Computed values

With GGA-PBE, we obtain for PbSnTi2O6 (space group P4/mmm, #123) a softest optical mode frequency at q = 0 (negative if unstable) of -188.2 cm⁻¹.

With GGA-PBEsol, we obtain for AuGaAl (space group F-43m, #216) a formation enthalpy of -0.36 eV/atom.

When unstrained SbO2 (Pna21) is measured, the band gap is 3.26 eV (powder, UV-vis absorption at room temperature). With GGA-PBEsol, we obtain for beta-SbO2 (space group C2/c) (+1.6% uniaxial strain along [001], other dimensions held) a theoretical minimum direct band gap of 2.244 eV.

Calculations on ZrAl5C6 (space group C2/m) (+4.5% shear strain between [010] and [001]) with SevenNet-l3i5 (machine-learned potential) yield a total energy per atom referenced to zero strain of 5.062 meV/atom and a stress in shear of 3.357 GPa.